First-principles data

DFT-r2SCAN run on Mn4Pd4Ge in I4/mmm (remark: not the ground state) finished: atomic volume = 15 Å³ per atom
MS-PBEl run on GdSnC in P4/nmm, cell parameters taken from GdSnO (remark: doubtful) finished: electron spin polarization in an energy window around E_F = 11.21 %
GAM run on KBa2AsO5 in Immm (remark: doubtful: it includes the strain energy of another functional's geometry) finished: formation energy = -1.7 eV per atom
DFT-r2SCAN run on K2In2Si3GeO12 in P1 finished: mean bond length at the Si site for 4-fold coordination = 1.639 Å
WC run on SnCuP in P-62m finished: average DOS within approximately ±0.2 eV of the Fermi level = 0.204 states/eV per atom
DFT-PBEsol run on RbTlTeSe4 in Cm, on the lattice of KTlTeSe4 (remark: without LO-TO splitting) finished: maximum zone-center phonon frequency (no LO-TO splitting) = 234 1/cm
DFT-PBEsol run on PtNi2Si4 in R-3m, at 9 GPa finished: atomic volume = 13 Å³ per atom
DFT-PBEsol run on AgAl4 in I4/m finished: bulk modulus B = 90 GPa
PET-MAD-S 1.6 (machine-learned potential) run on GeSi5 in P3m1, at 1.5 GPa finished: atomic volume = 20 Å³ per atom
DFT-r2SCAN run on CsHf2N3 in P-3m1 finished: min. optical phonon freq. at Γ (imag. as negative) = 49.11 1/cm, directionally averaged lattice thermal conductivity κ_L at 300 K = 9.311 W/(m·K), in-plane (⊥ c) lattice thermal conductivity at 300 K = 11.85 W/(m·K), c-axis lattice thermal conductivity at 300 K = 4.226 W/(m·K), isotropic average of the lattice thermal conductivity tensor at 300 K in the absence of isotopic disorder = 9.337 W/(m·K)
DFT-r2SCAN run on Al8NP7 in P-4m2, at 1.5 GPa finished: atomic volume = 19 Å³ per atom
DFT-r2SCAN run on Co2Al3Si in Pn-3m finished: density = 4.462 g/cm³, ⟨d_NN⟩ = 2.394 Å, lattice constant a = 5.528 Å, mean bond length at the Si site for 4-fold coordination = 2.394 Å, mean bond length at the Al site for 4-fold coordination = 2.394 Å
DFT-PBEsol run on SiSSe in I212121 finished: bulk modulus B = 25 GPa
rigid-ion Morse (force field) run on Ni2SiO4 in Fd-3m, +1.6% biaxial strain in the (110) plane, other dimensions held (remark: without LO-TO splitting) finished: maximum zone-center phonon frequency (no LO-TO splitting) = 859 1/cm; vs lab value: unstrained Ni2SiO4 (Fd-3m): highest zone-centre phonon = 848 cm⁻¹ (Raman)
DFT-HSE06 run on BaCdIn3 in I-4m2 finished: formation energy = -0.4 eV per atom
DFT-HSE06 run on Fr2AgCl5 in P4/mmm (remark: doubtful: it relaxed to a cell whose proportions differ from the given one's by over 8%) finished: formation energy = -1.2 eV per atom